[r2SCAN] CoGa5U (space group P4/mmm, no. 123), uniaxial [001] strain of +2% (remark: without LO-TO splitting): top zone-centre optical mode = 260 cm⁻¹
[mTASK] B2 CoFe (space group Pm-3m), +0.8% uniaxial strain along [001]: net spin moment = 2.5 Bohr magnetons per atom [experiment: unstrained CoFe (Pm-3m): saturation moment per atom = 2.4 μB (nearly complete atomic order)]
[TM] Mo2N2NbSi (space group P4mm, no. 99): mean density of states in a window of roughly ±0.2 eV centred on EF = 0.689 states/eV per atom
[SevenNet-0 (machine-learned potential)] Hf3Mn2Pd (space group P4/mmm, no. 123), (110) in-plane biaxial strain of +2%: average volume per atom = 17 Å^3/atom
[MACE-MPA-0 (machine-learned potential)] AgAu5Hf4Pd2 (space group I4mm, no. 107), ordered I4mm structure with 40% unlike-atom pairs: average volume per atom = 18 Å^3/atom
[r2SCAN+SOC] MnS2 (space group P42/mnm): mean density of states in a window of roughly ±0.2 eV centred on EF = 0.370 states/eV per atom, largest on-site spin moment = 2.666 μ_B, max. abs. orbital moment on a single atom = 0.003 μ_B [experiment: MnS2 (pyrite, Pa-3): ordered moment = 5 μB (for Mn)]
[r2SCAN] Cu6S3Se2Te (space group R3m, no. 160): average volume per atom = 19 Å^3/atom
[PBEsol] H2NbO6Ta (space group R3, no. 146): average volume per atom = 9 Å^3/atom
[HSE06] Zn4S2SeTe (space group Pm), -0.8% biaxial strain in the (001) plane: lattice parameter along the a axis = 6.529 Å, cell parameter along the b axis = 3.979 Å, unit-cell edge length c = 6.988 Å, density ρ = 4.868 g/cc, average nearest-neighbor distance = 2.395 Å, shortest bond length from Se to its first coordination sphere = 2.419 Å
[r2SCAN] CdHgSe2 (space group P4/mmm, no. 123), P = 1.5 GPa: volumetric change = -2.155 %
[CHGNet 0.3.0 (machine-learned potential)] TaB (space group Cmcm): average volume per atom = 11 Å^3/atom [experiment: volume = 11.21 Å³/atom (diffraction)]
[HSE06] NbO6Rb2Ta (space group Imm2, no. 44): calculated direct band gap = 3.853 eV
[rVV10] zinc sulphide (ZnS) (space group P4_2/mnm, no. 136) (remark: doubtful: it includes the strain energy of another functional's geometry): ΔEf = -0.9 eV per atom [experiment: ZnS (β, F-43m): formation enthalpy = -203 kJ/mol, or -1.05 eV/atom]
[r2SCAN] Hf4CrC2Te (space group P-6m2): net spin moment = 0.4 Bohr magnetons per atom
[rev-vdW-DF2] AlPt2Ti (space group P4/mmm, no. 123): frequency of the lowest Γ-point optical mode (negative values denote imaginary frequencies) = 77.81 cm⁻¹
[LAK] MoW3Te8 (space group Imm2), +2% biaxial strain in the (010) plane (remark: doubtful): orientationally averaged effective hole mass (harmonic average) = 1.093 m_0
[HSE06] AsBaO6Rh (space group P-31c, no. 163): largest on-site spin moment = 1.123 μ_B
[SevenNet-l3i5 (machine-learned potential)] Au12Mg3W (space group P4/mmm, no. 123): c44 = 12.69 GPa, Poisson's ratio (Hill) = 0.443, longitudinal wave velocity of the polycrystalline aggregate = 3.091 km/s, transverse elastic wave velocity in the polycrystal = 0.990 km/s, Debye temperature derived from elastic moduli = 128.1 K
[HSE06+BSE] BrC3N (space group P2_1/m, no. 11), P = 4 GPa: Eb^exc of the direct-exciton ground state = 1.534 eV, BSE refractive index at 589 nm = 2.234
[PBEsol] Ba2PBr (space group R-3m): ΔEf = -1.7 eV per atom
[PBEsol] K4Se4Th (space group C2/m, no. 12): ΔEf = -1.4 eV per atom
[MACE-MPA-0 (machine-learned potential)] Hf3InO (space group Cmcm): average volume per atom = 18 Å^3/atom
[PBEsol] LaO8Ta2Y (space group P2, no. 3), applied [010]–[001] shear of +1.2%: strain energy = 0.364 meV per atom, shear stress = 0.760 GPa
[PBEsol] BaIn2O4 (space group P2_1/m, no. 11), (100) in-plane biaxial strain of +1.6%, no out-of-plane cell relaxation: calculated band-gap energy = 2.1 eV [experiment: unstrained BaIn2O4 (monoclinic, P21/c): band gap = 2.8 eV (powder, diffuse reflectance)]
[rVV10] Ca2ClCrO3 (space group P4/nmm, no. 129): net spin moment = 0.4 Bohr magnetons per atom
[HSE06] Cu2O5Sr2 (space group Pbam, no. 55), uniaxial [100] strain of +2.4% (remark: doubtful): calculated direct band gap = 0.803 eV
[PBEsol] HfPdAu (space group I4mm): bulk modulus B = 182 GPa
[DD-r2SCANH] cadmium aluminate (CdAl2O4) (space group P2_1/m, no. 11): calculated band-gap energy = 5.5 eV
[r2SCAN+rVV10] BiLaMg2O6 (space group R3, no. 146), ordered R3 structure with 25% unlike-atom pairs (remark: doubtful: it includes the strain energy of another functional's geometry): ΔE relative to the R3 ordered structure (100% unlike pairs) = 37.70 meV per atom
[rev-vdW-DF2] carbon diselenide (CSe2) (space group Pa-3, no. 205): c44 = 4.06 GPa, Poisson's ratio (Hill) = 0.296
[Stillinger-Weber (force field)] Cd2SSe2Zn (space group Cmc2_1, no. 36): average volume per atom = 25 Å^3/atom
[r2SCAN] Ti2FeCoSb2 (space group R3m) (remark: doubtful): lattice parameter along the a axis = 4.174 Å, unit-cell edge length c = 20.61 Å, density ρ = 7.271 g/cc, average nearest-neighbor distance = 2.549 Å